{"formula": "magnesium metavanadate", "sg": "C2/m", "xc": "CHGNet 0.3.0 (machine-learned potential)", "mean atomic volume [Å^3/atom]": 13.9, "lab value": "volume = 11.28 Å³/atom (diffraction)"}
{"formula": "Cu3Au-type Pd3Sn", "xc": "GGA-PBEsol", "mean atomic volume [Å^3/atom]": 15.7, "lab value": "volume = 15.61 Å³/atom (diffraction)"}